At the r²SCAN level, LaYCuZn in F-43m, no. 216 shows a mean atomic volume of 23.7 Å3/atom.
According to PBEsol, NbSe2 in P63/mmc has a mean atomic volume of 23.7 Å3/atom. In the lab, it shows a volume of 21.44 Å³/atom (diffraction).
At the PBEsol level, NbAl5 in P6322, no. 182 shows an electronic density of states near the Fermi level (within about 0.4 eV) of 0.571 states/eV per atom.
According to r2SCAN+rVV10, Y3GaN in Pm-3m, no. 221 has an electronic density of states near the Fermi level (within about 0.4 eV) of 0.369 states/eV per atom.
According to r²SCAN, beta-tellurium trioxide (-1.6% biaxial strain in the (10-10) plane) has a theoretical direct band gap of 2.193 eV.
According to PBEsol, Rb2NaGaI4 in P2/m, no. 10 (at 2 GPa) has a theoretical direct band gap of 2.803 eV.
At the r²SCAN level, Ti2Se3 in R-3c (+0.5% biaxial strain in the (0001) plane) shows an electronic density of states near the Fermi level (within about 0.2 eV) of 0.559 states/eV per atom, an E_strain of 0.139 meV per atom and an average in-plane stress (tensile positive) of 0.499 GPa.
According to GFN1-xTB (tight binding), Ga4NP2As in Cm has a mean atomic volume of 20.2 Å3/atom.